* Nb3MoC4 in Pm-3m, (310) surface: r2SCAN surface energy 1.89 J m⁻²
* HfGeSi in Cmcm: optB86b-vdW ρ 9.08 g cm⁻³, energy relative to the most stable decomposition products 8 meV atom⁻¹, DOS at EF 0.24 per eV per atom
* ordered Sc1.5In0.5N in P63/mmc: r2SCAN r2SCAN resistivity of a square wire of width 8 nm at 300 K, including any spin-orbit correction 21.5 μΩ-cm, r2SCAN Drude scattering time τ of electrons at 300 K, including any SOC correction 16.3 fs, r2SCAN Ziman electron-phonon resistivity at 77 K, SOC-corrected where applicable 2.33 μΩ-cm, plasma frequency (r2SCAN, with any SOC correction) 4.11 eV, d ln ρe-ph/dT at T = 300 K (r2SCAN, SOC-corrected where applicable) 0.405 % per K, resistivity anisotropy ρ_max/ρ_min (r2SCAN, with any spin-orbit correction) 15.43
* rock-salt CdO: r²SCAN+rVV10 ρ 8.28 g cm⁻³, atomisation energy per atom 3.40 eV/atom; vs observed: density = 8.238 g/cm³ (cubic, 300 K, X-ray cell volume), cohesive energy = 148 kcal/mol (six-coordinate structure)
* bunsenite (NiO), temperature: 300: Boltzmann equation in r²SCAN+U (remark: without scattering by spins) average κ_lat (r2SCAN+U, 300 K) 42.0 W m-1 K-1, minimum over directions of the lattice thermal conductivity κl at 300 K from Boltzmann transport using r2SCAN with a Hubbard U correction 42.05 W m-1 K-1, lattice thermal conductivity anisotropy κ_max/κ_min at 300 K (r2SCAN+U, BTE) 1.00; vs observed: thermal conductivity = 30 W/(m K) (300 K)
* CsTi2SbO6 in P21/m: r2SCAN ρ 3.88 g cm⁻³, energy relative to the most stable decomposition products 28 meV atom⁻¹, atomisation energy per atom 5.59 eV/atom
* V3ON in R-3, (10-17) face: r2SCAN surface energy 1.86 J m⁻²
* Ti3Si in P63/mmc, (0001) face: r2SCAN surface energy 2.07 J m⁻²
* Gd2Mn2Ni5Cu3 in Cmcm: r2SCAN modulus of the electron spin polarization P(EF) 34 %, energy by which FM order is favored over the best competing order -96 meV per magnetic atom
* ordered Ta0.75Nb0.25C in R-3m: r2SCAN ρ 12.73 g cm⁻³, energy relative to the most stable decomposition products 7 meV atom⁻¹, atomisation energy per atom 8.27 eV/atom, DOS at EF 0.32 per eV per atom
* ordered In0.5Al0.5Sb in P-4m2: r²SCAN+rVV10 mean atomic volume 31.8 Å³ per atom
* MnSnGeO6 in Pna21: r²SCAN+U largest atom-resolved magnetic moment 2.57 μB, saturation magnetization 0.00 T, energy by which FM order is favored over the best competing order -2 meV per magnetic atom
* Fe3Ni2 in I4/mmm: G0W0@PBEsol G0W0/PBEsol hot-electron lifetime at 2 eV 3.3 fs, electron inelastic mean free path at 2 eV (G0W0 on top of PBEsol) 1.1 nm, electron inelastic mean free path at 5 eV (G0W0 on top of PBEsol) 1.3 nm, G0W0/PBEsol hot-hole lifetime at 2 eV 2.0 fs, PBEsol+G₀W₀ inelastic mean free path (IMFP) of 2 eV holes 0.4 nm, PBEsol-based G₀W₀ electron inelastic mean free path ratio (majority over minority spin) at 2 eV 22.3
* ordered Hf0.25Zr0.75O2 in P-43m: HSE06 with spin-orbit coupling computed electronic band gap 5.75 eV
* α-KrF2 in I4/mmm: BSE on r²SCAN F K-edge linear dichroism 9.91 Mb, BSE core-exciton binding energy of the first F K-edge peak 5.5 eV
* TiGe2O6 in P-31m, temperature: 300: Boltzmann equation in PET-MAD, on a structure that the potential relaxed and DFT didn't MLIP-BTE ⟨κ_lat⟩ at 300 K 11.72 W m-1 K-1, phonon thermal conductivity in the direction of highest conductivity at 300 K from Boltzmann transport calculations with an ML potential 11.89 W m-1 K-1, LTC in the most thermally resistive direction at 300 K from the phonon Boltzmann equation with MLIP force constants 11.38 W m-1 K-1, anisotropy factor κ_lat(max)/κ_lat(min) at T = 300 K from the BTE with MLIP force constants 1.04, average lattice thermal conductivity without isotope scattering at 300 K from the Boltzmann transport equation with a machine-learned interatomic potential 11.94 W m-1 K-1, average fractional linewidth Γ/ω at T = 300 K from the phonon BTE with an ML potential 1.69 %
* B1 AgCl: HSE06 with spin-orbit coupling where it matters, averaged at 300 K direction-averaged hole mass from HSE06 0.82 m₀
* Sr2MgTeO6 in C2/m, (101) face: r2SCAN surface energy 1.42 J m⁻²
* SiSe in Cmc21: r²SCAN+D4 κ_lat along the a axis at 300 K from the phonon Boltzmann equation in r2SCAN 15.09 W m-1 K-1, lattice contribution to the thermal conductivity along b at 300 K (Boltzmann transport, r2SCAN meta-GGA) 1.14 W m-1 K-1, r2SCAN BTE lattice thermal conductivity along c at 300 K 13.92 W m-1 K-1, four-phonon contribution to the total scattering rate of heat-carrying phonons at 300 K (BTE, r2SCAN) 16.5 %, phonon mean-free-path at a normalised accumulated thermal conductivity of 0.5 at 300 K (Peierls–Boltzmann equation, r²SCAN) 21.9 nm, r2SCAN-BTE orientationally averaged lattice thermal conductivity at 300 K in the isotopically pure limit 10.41 W m-1 K-1
* TlIn5P6 in P31m: r²SCAN+rVV10 E_f -0.26 eV/atom
* As2Se3 in C2/m: r2SCAN clamped-ion permittivity ε∞ computed with the r2SCAN functional 17.48; vs observed: As2Se3 (phase not stated): electronic permittivity = 8.8 (along c, 300 K)
* CrRu in Pmma: r²SCAN, from the Fermi surface average Drude plasma frequency 3.92 eV
* ordered SnSb0.5As1.5 in I4/mmm: r²SCAN+rVV10 net magnetization 0.00 μB/atom
* ordered Hf0.5Ti0.5O2 in Cmmm: HSE06 computed electronic band gap 3.80 eV; vs observed: Hf0.5Ti0.5O2 (orthorhombic, Pbcn): optical gap = 3.42 eV (film, annealed, indirect allowed transition, XPS Hf:Ti 0.38:0.62, optical absorption)
* MnF2 in I4/m, temperature: 300: Boltzmann equation in PET-OMat, on a structure that the potential relaxed and DFT didn't coherence (tunnelling) conductivity normalised to total κL at 300 K (BTE, MLIP force constants) 10.03 %, four-phonon scattering fraction for heat-carrying phonons at 300 K (BTE, MLIP) 13.4 %, phonon mean-free-path at a normalised accumulated thermal conductivity of 0.5 at 300 K (Peierls–Boltzmann equation, ML interatomic potential) 13.3 nm, a-axis lattice thermal conductivity at 300 K (BTE, machine-learned potential) 1.92 W m-1 K-1, lattice contribution to the thermal conductivity along b at 300 K (Boltzmann transport, ML interatomic potential) 1.92 W m-1 K-1, c-axis lattice thermal conductivity at 300 K from the Boltzmann transport equation with a machine-learned potential 7.15 W m-1 K-1; vs observed: MnF2 (P42/mnm): thermal conductivity = 7.7 W/(m K) (single crystal, along a, 300 K)
* CrGeRuO6 in P42nm: r²SCAN+U largest atom-resolved magnetic moment 2.27 μB, saturation magnetization 0.00 T, energy by which FM order is favored over the best competing order -114 meV per magnetic atom
* Cu3Be2B3S8 in P-4: HSE06 mean atomic volume 14.2 Å³ per atom
* BiSc4O5 in I-4m2: r2SCAN net magnetization 0.00 μB/atom
* ScBeSi in I41md: r2SCAN E_f -0.61 eV/atom
* ordered Sn0.5Ge0.5S in P21/m: r²SCAN's bands fitted to HSE06's (with spin-orbit coupling) HSE06+SOC band gap of the bands used 1.46 eV
* Zr6Os2Ir in I4/mmm: Meep, on r²SCAN wire-grid extinction ratio (ER) at λ = 365 nm 37.0 dB, wire-grid polarizer transmittance at 365 nm 65 %
* Na6GaH8 in Fm-3m: PBEsol bulk modulus B 23 GPa